DFT results

GGA-PBE gives monoclinic ordered Cd0.25Zn0.75O (Pm) a hole eff. mass (directional harmonic avg.) of 0.233 m₀.
MS2 predicts that wurtzite SiGe (P63mc) (remark: doubtful: it includes the strain energy of another functional's geometry) has a formation energy per atom of 0.1 eV/atom.
r²SCAN gives Ba2FeSnO6 (P4/mmm) a maximum atom-resolved spin moment of 3.429 μB.
r²SCAN predicts that alpha-SrSi2 has an average volume per atom of 23 Å3/atom. In the lab, it shows a volume of 23.26 Å³/atom (diffraction).
GGA-PBE predicts that In3AlO6 (R3) has a computed VBM–CBM gap of 1.6 eV.
GGA-PBEsol predicts that ThCr2Si2-type Ru2BaAs2 (under biaxial strain of -0.75% in the (001) plane) has a computed VBM–CBM gap of 0.0 eV. In experiments on unstrained Ru2BaAs2 (I4/mmm), the band gap is 0 eV (a metal, no gap).
LDA predicts that ScAlN2 (Cm) has an effective mass of electrons of 0.55 m₀.
PET-OMAD-S+D3(BJ) (machine-learned potential) gives rhombohedral BiSbTe3 (R3m) (remark: without LO-TO splitting) a highest Γ-point phonon frequency of 159 cm^-1. As measured, BiSbTe3 (alloy, R-3m) has a highest zone-centre phonon of 155.5 cm⁻¹ (Raman).
GGA-PBEsol gives CoAu3AgCd3 (P4mm) a magnetic moment per atom of 0.2 Bohr magnetons per atom.
Tersoff (force field) predicts that 3C-SiC has an average volume per atom of 10 Å3/atom. Measurements on it find a volume of 10.35 Å³/atom (diffraction).
r²SCAN gives orthorhombic VTa3Se10 (Amm2) a lattice parameter along the a axis of 8.679 angstrom, a length of lattice vector b of 8.725 angstrom, a lattice constant c of 11.86 angstrom, a mass per unit volume of 5.117 g/cm^3, an average nearest-neighbour interatomic distance of 2.361 angstrom and a minimum first-shell coordination distance d_min of Se of 2.270 angstrom.
MACE-MPA-0 (machine-learned potential) gives Mg4ZnS5 (I4/m) (remark: without LO-TO splitting) a highest Γ-point phonon frequency of 281 cm^-1.
GGA-PBEsol predicts that ZrSiN2O (Cc) has an average volume per atom of 15 Å3/atom.
AM05 predicts that HgMnS2 (P3m1) (remark: not the ground state) has a computed VBM–CBM gap of 0.0 eV.
r²SCAN gives tetragonal Al2Pt (I4/mcm) a DOS within ~0.2 eV of E_F of 0.369 states/eV per atom.
MACE-MPA-0 (machine-learned potential) predicts that a sheet of WS2 (+4.5% uniaxial strain along a shortest lattice vector) (remark: without LO-TO splitting) has a highest Γ-point phonon frequency of 409 cm^-1.